compound & space group & case & functional & remark & result & expt. \\
\hline
Be2GeN4Si & I-42m, no. 121 & temperature: 300, mass of: Be, mass: 27.0 & Boltzmann equation in r²SCAN, with Be's mass set to 27 & - & wave-like tunneling fraction of the lattice thermal conductivity at 300 K from the Boltzmann transport equation in r2SCAN with the mass of one element altered 0.22 %; four-phonon scattering fraction for heat-carrying modes at 300 K from the Boltzmann transport equation with r2SCAN and an altered atomic mass for one element 1.7 %; κ-weighted median phonon MFP at 300 K with mass substitution on one element (Boltzmann transport, r2SCAN meta-GGA) 240.3 nm; BTE-calculated LTC along the a axis at 300 K using r2SCAN with one element assigned a different mass 77.10 W/mK; r2SCAN lattice thermal conductivity κ_lat in the b direction at 300 K from the Boltzmann transport equation with one element's mass altered 77.10 W/mK; c-axis lattice thermal conductivity at 300 K from the Boltzmann transport equation in r2SCAN with the atomic mass of one element altered 66.47 W/mK & - \\
Br2InK & Cmcm, no. 63 & - & HSE06+D3 & - & volume per atom 32.6 Å^3/atom & - \\
Al3O6Pt7 & R-3m, no. 166 & - & DFT (r2SCAN) & - & volume per atom 11.8 Å^3/atom & - \\
ScSbTe3 & C2/c & - & r²SCAN+rVV10 & - & formation energy from the elements -0.76 eV/atom & - \\
AlBa2BiTe5 & Pnma, no. 62 & - & DFT (r2SCAN) & - & theoretical density 5.63 g/cm^3; energy relative to the most stable decomposition products 0 meV atom⁻¹; cohesive energy 3.57 eV/atom & - \\
Ge7O16Ti & Cmmm, no. 65 & temperature: 300 & hybrid DFT (HSE06) & - & lattice thermal conductivity along the c axis at 300 K (BTE, HSE06) 43.75 W/mK & - \\
As4GaGeInZn & I-4, no. 82 & carriers: holes & HSE06 with spin-orbit coupling where it matters, at 300 K & - & m*_DOS,h (HSE06) 0.48 mₑ & - \\
As2CuInSe6 & P31c, no. 159 & - & DFT (r2SCAN) & - & shear modulus μ 13 GPa; E 33 GPa & - \\
As2SeTe2 & P2_1/c, no. 14 & - & r²SCAN+rVV10 & - & theoretical density 5.41 g/cm^3; cohesive energy 2.79 eV/atom & - \\
BeGa2SnO6 & Pnma & - & hybrid DFT (HSE06) & - & magnetic moment 0.00 Bohr magnetons per atom & - \\
GeS4Y5 & I4/m, no. 87 & (001) face & DFT (PBEsol) & - & surface formation energy 0.73 J/m² & - \\
Na2VTe2 & R-3m & (0001) surface & r²SCAN+rVV10 & - & valence band maximum below the vacuum level 1.92 eV & - \\
BaMg2WN4 & P3121 & - & DFT (r2SCAN) & - & shear modulus μ 65 GPa; E 164 GPa & - \\
BiSe3Si & R-3, no. 148 & - & HSE06+D3 & - & volume per atom 25.7 Å^3/atom & - \\
BHOXe & R3m, no. 160 & - & the Bethe-Salpeter equation (on r²SCAN's bands) & - & BSE binding energy of the lowest singlet exciton 1.086 eV; exciton singlet–triplet splitting 1689.7 meV; polarization-maximized oscillator strength of the lowest bright excitonic transition 30.0 per nm³; total oscillator strength f_tot of the first bright exciton 10.00 per nm³; offset above S1 of the lowest singlet exciton that is not optically dark 0.000 meV; E(first bright exciton) − E(S1) 0.000 meV & - \\
Cu2SeSiTe2 & Cmc2_1, no. 36 & - & strained cells' levels (r²SCAN, without spin-orbit coupling) & - & conduction-band deformation potential 3.7 eV & - \\
BaPt5Si & P4/mmm, no. 123 & (100) face & DFT (PBEsol) & - & workfunction 3.45 eV & - \\
Ge3LaO13SrY3 & P6_3, no. 173 & temperature: 300 & Boltzmann equation in the hybrid HSE06 & - & direction-averaged lattice thermal conductivity κ_lat at 300 K from the HSE06 phonon BTE 1.28 W/mK; LTC in the most thermally resistive direction at 300 K from the phonon Boltzmann equation at the HSE06 level 1.17 W/mK; κL anisotropy (max/min) at 300 K from the HSE06 phonon BTE 1.28; mean phonon Γ/ω (HSE06, 300 K) 4.2 %; coherence fraction κC/κL at 300 K (HSE06, BTE) 48.04 % & - \\
disilicon carbide & P4_2/ncm, no. 138 & temperature: 300 & derived from AMSET without the carriers' screening of phonons (r²SCAN's bands fitted to HSE06's, with spin-orbit coupling), and from the phonons' Boltzmann equation (r²SCAN) & - & peak p-type ZT at 900 K with the lattice thermal conductivity scaled from 300 K 0.050 & - \\
O4PtV & Cmmm, no. 65 & temperature: 300 & Boltzmann equation in r²SCAN+U & without scattering by spins & mean phonon thermal conductivity κph at 300 K calculated using r2SCAN with a Hubbard U correction 49.5 W/mK; lowest directional κL at 300 K (r2SCAN+U, phonon BTE) 33.84 W/mK; κL,max/κL,min at 300 K from the r²SCAN+U phonon BTE 2.32 & - \\
BaLa4Si3O13 & P-3 & - & DFT (r2SCAN) & - & magnetic moment 0.00 Bohr magnetons per atom & - \\
ordered Ge0.75Si0.25O2 & P3_2, no. 145 & - & DFT (r2SCAN) & - & magnetic moment 0.00 Bohr magnetons per atom & - \\
Bi4S2Se & R-3m, no. 166 & - & r²SCAN+rVV10 & - & theoretical electronic band gap 0.00 eV & - \\
Gd3O24Y13 & P1, no. 1 & - & HSE06, on the structure from r²SCAN, of the electrons alone, at long wavelengths & - & linear birefringence 0.001; optical refractive index 1.894 & - \\
Ni13O16Zn3 & P4/mmm, no. 123 & - & r²SCAN+U & - & maximum local moment m_max 1.66 μB; volume magnetization μ0M 0.00 T; energy of the lowest non-ferromagnetic order relative to the ferromagnetic state -107 meV per magnetic atom & - \\
chalcopyrite cadmium tin arsenide & I-42d, no. 122 & - & hybrid DFT (HSE06) & - & theoretical smallest valence-to-conduction band separation at the same k-point 0.22 eV; theoretical density 5.57 g/cm^3; energy relative to the most stable decomposition products -63 meV atom⁻¹ & band gap 0.26 eV, density 5.72 g/cm³ (chalcopyrite) \\
Ge5N8Zn2 & P-42m, no. 111 & - & hybrid DFT (HSE06) & - & theoretical smallest valence-to-conduction band separation at the same k-point 2.86 eV; theoretical band gap including spin-orbit coupling 2.86 eV & - \\
NaO2Ta & P6_3/mmc, no. 194 & temperature: 300, mass of: Ta, mass: 92.9 & Boltzmann equation in the hybrid HSE06, with Ta's mass set to 92.9 & - & direction-averaged lattice thermal conductivity κ_lat at 300 K from the HSE06 phonon BTE with one element's atomic mass altered 34.63 W/mK; lattice thermal conductivity along the most conductive direction at 300 K from the Boltzmann transport equation (HSE06, atomic mass of one element changed) 47.62 W/mK; smallest principal value of the HSE06 BTE lattice thermal conductivity tensor at 300 K with the mass of one element artificially altered 8.65 W/mK; ratio of maximum to minimum directional lattice thermal conductivity at 300 K from the Boltzmann transport equation with HSE06 and a modified atomic mass for one element 5.51; average isotopically pure lattice thermal conductivity at 300 K (BTE, HSE06, atomic mass of one element changed) 34.65 W/mK; average phonon linewidth-to-frequency ratio at 300 K from the HSE06 Boltzmann transport equation with the mass of one element altered 0.89 % & - \\
CoFePt2 & P4/mmm, no. 123 & - & DFT (r2SCAN) & - & theoretical density 15.36 g/cm^3; energy relative to the most stable decomposition products -27 meV atom⁻¹; cohesive energy 5.48 eV/atom; DOS(EF) 0.42 per eV per atom & - \\
aluminum monosulfide & R-3m, no. 166 & - & optB86b-vdW & - & volume per atom 21.9 Å^3/atom & - \\
Ba2GaH2LiP2SSr & Pmm2, no. 25 & (102) face & DFT (r2SCAN) & may be polar & surface formation energy 0.64 J/m² & - \\
BCPSi & P3m1, no. 156 & - & hybrid DFT (HSE06) & - & theoretical electronic band gap 1.48 eV & - \\